DFT results

Heusler MnRh2Ge by optB86b-vdW => density of states within about 0.2 eV of the Fermi energy 0.550 states/eV per atom, average Fermi velocity 3.723 10⁵ m/s, degree of spin polarisation around EF 2.35 %, largest on-site spin moment 3.628 μB
Ta5In3 (space group Cmmm) by rSCAN => density of states within about 0.2 eV of the Fermi energy 0.526 states/eV per atom
Ni2B (space group I4/mcm), uniaxially strained by -2.4% along [001] by WC => density of states within about 0.2 eV of the Fermi energy 0.637 states/eV per atom
SnCd3SeTe3 (space group R3m) by vdW-DF3-opt2 => density of states within about 0.2 eV of the Fermi energy 0.163 states/eV per atom
ScTiW (space group Imma) by PBEsol => density of states within about 0.2 eV of the Fermi energy 2.033 states/eV per atom, isotropic shear modulus μ (Hill approximation) 32.61 GPa, isotropic Young's modulus in the Voigt–Reuss–Hill (VRH) scheme 90.31 GPa, orientationally averaged unscreened plasma frequency 3.839 eV, mean ρ0 × λ over crystal directions 8.415 10⁻¹⁶ Ω m², Poisson's ratio (Voigt–Reuss–Hill average) 0.385
Co3AgC (space group Pm-3m) by TASK => density of states within about 0.2 eV of the Fermi energy 0.510 states/eV per atom, degree of spin polarisation around EF -55.52 %, largest on-site spin moment 1.626 μB
Pd by optB88-vdW => density of states within about 0.2 eV of the Fermi energy 2.311 states/eV per atom, average Fermi velocity 2.785 10⁵ m/s, orientationally averaged unscreened plasma frequency 7.025 eV, mean ρ0 × λ over crystal directions 4.397 10⁻¹⁶ Ω m² [observed: plasma energy 5.46 eV (Drude fit by eye to infrared optical constants)]
orthorhombic MoB by PBEsol => density of states within about 0.2 eV of the Fermi energy 0.444 states/eV per atom, average Fermi velocity 5.877 10⁵ m/s
AlTe (space group Fm-3m) by AM05 => density of states within about 0.2 eV of the Fermi energy 0.437 states/eV per atom, average Fermi velocity 10.01 10⁵ m/s
TiMo2 (space group Fd-3m) by HISS => density of states within about 0.2 eV of the Fermi energy 0.339 states/eV per atom
ZrPtZnIn (space group F-43m) by r²SCAN-L => density of states within about 0.2 eV of the Fermi energy 0.407 states/eV per atom, average Fermi velocity 5.683 10⁵ m/s
CaLiAs (space group I4/mmm) by LDA => density of states within about 0.2 eV of the Fermi energy 0.183 states/eV per atom
FeGe2 (space group I4/mcm) by HSE06 => density of states within about 0.2 eV of the Fermi energy 0.249 states/eV per atom, degree of spin polarisation around EF 31.80 %, largest on-site spin moment 2.679 μB [observed: ordered moment 1.2 μB (for Fe)]
Zr5Zn (space group P-62m), [1-100], [11-20] shear strain component = +2.25% by PBEsol => density of states within about 0.2 eV of the Fermi energy 0.976 states/eV per atom, E(ε) − E(0) 1.540 meV per atom, shear stress σs 1.018 GPa
Al4Pb (space group I4/m) by HSE06 => density of states within about 0.2 eV of the Fermi energy 0.392 states/eV per atom
MnMo4 (space group R-3m) by r2SCAN (remark: not the ground state) => density of states within about 0.2 eV of the Fermi energy 0.815 states/eV per atom, degree of spin polarisation around EF 41.82 %, largest on-site spin moment 3.435 μB
TaNbZn (space group P4/nmm) by r2SCAN => density of states within about 0.2 eV of the Fermi energy 0.923 states/eV per atom, orientationally averaged unscreened plasma frequency 4.452 eV, ωp (basal plane) 4.940 eV, c-axis unscreened plasma energy 3.265 eV, mean ρ0 × λ over crystal directions 10.29 10⁻¹⁶ Ω m², ρλ perpendicular to the c-axis 8.547 10⁻¹⁶ Ω m²
hcp Ti, uniaxially strained by +0.5% along [11-20] by AM05 => density of states within about 0.2 eV of the Fermi energy 1.141 states/eV per atom, average Fermi velocity 2.669 10⁵ m/s, E(ε) − E(0) 0.099 meV per atom, longitudinal stress in uniaxial tension (+) or compression (−) 0.675 GPa
Y3LuCo4 (space group Cm), under 2.5 GPa by optB88-vdW => density of states within about 0.2 eV of the Fermi energy 0.981 states/eV per atom
Ti2WNi (space group Fm-3m), uniaxially strained by +1% along [001] by LDA => density of states within about 0.2 eV of the Fermi energy 0.483 states/eV per atom, average Fermi velocity 3.174 10⁵ m/s, E(ε) − E(0) 0.963 meV per atom, longitudinal stress in uniaxial tension (+) or compression (−) 2.270 GPa
CaAgGaAl2 (space group I4mm) by r2SCAN => density of states within about 0.2 eV of the Fermi energy 0.319 states/eV per atom, orientationally averaged unscreened plasma frequency 5.285 eV, ωp (basal plane) 5.375 eV, c-axis unscreened plasma energy 5.099 eV, mean ρ0 × λ over crystal directions 15.04 10⁻¹⁶ Ω m², ρλ perpendicular to the c-axis 15.20 10⁻¹⁶ Ω m²
cubic CaFeO3 by PBEsol => density of states within about 0.2 eV of the Fermi energy 0.227 states/eV per atom, degree of spin polarisation around EF -35.05 %, largest on-site spin moment 2.677 μB [observed: CaFeO3 (Pnma): ordered moment 3.5 μB (for Fe, the larger of two Fe moments, in a spiral model, at 15 K, by neutron diffraction, on a powder)]
ZrVAg (space group P4/nmm), at 2.5 GPa by r²SCAN-L => density of states within about 0.2 eV of the Fermi energy 0.845 states/eV per atom
FeSi2 (space group P4/mmm), -0.8% (001) biaxial strain by SG4 => density of states within about 0.2 eV of the Fermi energy 0.384 states/eV per atom, average Fermi velocity 2.653 10⁵ m/s, E(ε) − E(0) 2.052 meV per atom, half-trace of the in-plane stress tensor (compression negative) -3.400 GPa